First-principles data

formula & symmetry & method & average volume per atom [A^3/atom] & measured \\
\hline
Li2MgTa2Nb2O8 & Pm & r2SCAN meta-GGA & 10.2 & - \\
Al4Ir2O9 & P-3c1 & HSE06 hybrid DFT & 9.3 & - \\
InSb2Se & C2/m & optB86b-vdW & 29.1 & - \\
LuCuO3 (lutetium copper oxide) & P63cm & r²SCAN+U+rVV10 & 11.6 & - \\
Zn8(NH2)8ClF7 & P1 & r2SCAN meta-GGA & 12.3 & - \\
RbB18N18(N3) & Pm & r²SCAN+rVV10 & 10.3 & - \\
VFeB3 & Cmcm & r2SCAN meta-GGA & 7.8 & - \\
SrIn2O4 & Cmcm & r2SCAN meta-GGA & 13.4 & SrIn2O4 (Pnma): volume = 13.10 Å³/atom (diffraction) \\
rambergite (MnS) & - & r2SCAN meta-GGA & 21.4 & MnS (F-43m): volume = 21.95 Å³/atom (diffraction) \\
NiRh2ZrO6 (nickel rhodium zirconium oxide) & R3 & r2SCAN meta-GGA & 11.0 & - \\
LaMgSiN3 & Cc & HSE06 hybrid DFT & 13.4 & - \\
Pb4Bi3 & I-43d & r²SCAN+rVV10 & 32.2 & - \\
Ir-Ti-Al compound Ir2TiAl & I4/mmm & r2SCAN meta-GGA & 14.2 & - \\
Ag-In-Ga compound Ag3In8Ga & C2 & DFT (PBEsol) & 22.8 & - \\
Cs2PbSi (cesium lead silicide) & I41/a & r2SCAN meta-GGA & 43.0 & - \\
SnTe (tin telluride) & P63/mmc & r²SCAN+rVV10 & 32.1 & SnTe (Fm-3m): volume = 31.45 Å³/atom (diffraction) \\
TeSe2 & P-1 & r2SCAN meta-GGA & 30.3 & - \\
Ba12Hf6Zr5TiO36 & Pmmm & DFT (PBEsol) & 14.3 & - \\
ThZr2Pd & Cmcm & r2SCAN meta-GGA & 23.5 & - \\
ordered Hf0.5Ti0.5Ta2O4N2 & P21 & HSE06 hybrid DFT & 10.6 & - \\
RbGeH3 & R3m & r²SCAN+rVV10 & 17.4 & - \\
AlGe8As & R3m & r²SCAN+rVV10 & 22.7 & - \\
HgInSbTe & P3m1 & r2SCAN meta-GGA & 35.4 & - \\
Mg2CuAgSb2 (magnesium copper silver antimonide) & I-4c2 & r2SCAN meta-GGA & 21.0 & - \\